Calculated properties

Formula; Symmetry; expt.; Theory; Remark; Magnetic moment per atom [μ_B/atom]
tetragonal Mo5Si3; -; -; MS2; -; 0.0
Eu2O2(SO4); C2/c; -; r²SCAN0; -; 1.3
tetragonal V5Si3; I4/mcm; -; r²SCAN0; -; 0.0
andradite (Ca3Fe2Si3O12); -; -; r²SCAN0; in its own antiferromagnetic order; 0.0
hexagonal EuAuSb; P63/mmc; saturation moment per atom = 2.28 μB (single crystal, in a saturating field, along c, Isothermal magnetization at 2 K); HSE06; -; 2.3
tetragonal FeTe; -; -; r²SCAN+rVV10; in its own antiferromagnetic order; 0.0
cubic YbB6; Pm-3m; -; r²SCAN+rVV10; -; 0.0
rock-salt EuO; -; saturation moment per atom = 3.4 μB (rock-salt); optB88-vdW; -; 3.5